Computed values

We ran r²SCAN+rVV10 on HgIn2Se4 [Fd-3m] and found that its net spin moment is 0.00 μB/atom.

When the (111) surface of MnTe [F-43m] is calculated with r²SCAN+rVV10 (remark: may be polar), the surface energy γ is 0.58 J m-2.

We ran r²SCAN on Er12Os7 [P-3] and found that its mass density is 13.13 g/cc and its total density of states (TDOS) at EF is 0.466 per eV per atom.

We ran the study of adsorption in HSE06+D4 (starting from r²SCAN's structures) on the (100) surface of BaAg2SiSe4 [I-42m] (slab: large) and found that its adsorption energy E_ads of CO calculated using HSE06 with the D4 dispersion correction is -0.40 eV.

We ran r²SCAN on MoSn15Ge16Si31Br [P1] and found that its mean atomic volume is 24.2 Å^3/atom.

When Ca3Al22N24 [P-3m1] is calculated with r²SCAN, the bulk modulus B is 175 GPa.

We ran r²SCAN on ZnTa3Se6 [P6_322] and found that its elastic shear modulus is 40 GPa and its Young's modulus of elasticity is 102 GPa.

When NaWSiBP4 [R3m] is calculated with r²SCAN, the formation energy per atom is -0.36 eV atom⁻¹.

When Ba8Bi8AuCl39 [P2] is calculated with HSEsol, the mean atomic volume is 35.3 Å^3/atom.

We ran r²SCAN, harmonic on RhPt6Ge [Fm-3m] and found that its min ω_opt(Γ) (r2SCAN, < 0 if imaginary) is -17 cm^-1, its frequency of the top phonon branch at Γ at the r2SCAN level, ignoring LO-TO splitting is 210 cm^-1, its lowest cell-doubling phonon frequency (r2SCAN, negative if imaginary) is 26 cm^-1, its r2SCAN most negative phonon frequency (0 if no imaginary modes) is -17 cm^-1 and its highest frequency in the r²SCAN phonon dispersion is 210 cm^-1.

We ran r²SCAN+U, scaled to measurement on hydroxylherderite (CaBe(PO4)(OH)) and found that its photoluminescence (PL) emission energy of divalent manganese from r2SCAN with a Hubbard U correction is 2.10 eV.

We ran r²SCAN+D4 on LiAlGe2Se4 [P2_1/c] and found that its formation energy per atom is -0.68 eV atom⁻¹.

We ran r²SCAN on MnPt4Al3 [I4/mmm] and found that its mean atomic volume is 14.5 Å^3/atom.

When CuSc7Zr8N16 [P-3m1] is calculated with r²SCAN, the cohesive energy per atom is 6.78 eV atom⁻¹ and the total density of states (TDOS) at EF is 0.192 per eV per atom.

We ran r²SCAN on Mg3ZnO4 [Cm] and found that its mean atomic volume is 11.8 Å^3/atom.

We ran r²SCAN+rVV10 on NiIrGe2 [Pmc2_1] and found that its net spin moment is 0.00 μB/atom.

We ran r²SCAN on the (112) facet of BaAu3Ga4 [P4/mmm] and found that its WF is 3.78 eV.

When In2GaN3 [Cmc2_1] is calculated with r²SCANh, the net spin moment is 0.00 μB/atom.

We ran r²SCAN on LiGeTaO5 [P2_1/c] and found that its formation energy per atom is -2.52 eV atom⁻¹.

When Sc2Sn2Ta3N4 [P6_3/mmc] is calculated with a learned potential, on a structure that the potential relaxed and DFT didn't, the volume of the MLFF-optimized structure without DFT optimization is 13.92 Å^3/atom, the energy of formation ΔEf from a machine-learned interatomic potential at the geometry optimized with that potential rather than DFT is -1.239 eV atom⁻¹ and the machine-learned force field energy above the hull of competing phases (MLFF-optimised geometry, not optimised by DFT) is 109 meV per atom.

We ran r²SCAN on W2Au [Cmme] and found that its formation energy per atom is 0.18 eV atom⁻¹.

We ran the Hubbard-I limit (on PBEsol, with multiplets scaled to measurement) on DyICl2 [C2/m] and found that its valence of the f ion in the Hubbard-I limit is 3 and its Hubbard-I excitation energy for fⁿ → fⁿ⁺¹ + valence-band hole is 4.1 eV.

When ZnHfTeO6 [P312] is calculated with r²SCAN, the electronic contribution to the dielectric constant from r2SCAN is 4.13.

We ran r²SCAN on Zn4P6N12S [I-43m] and found that its net spin moment is 0.00 μB/atom.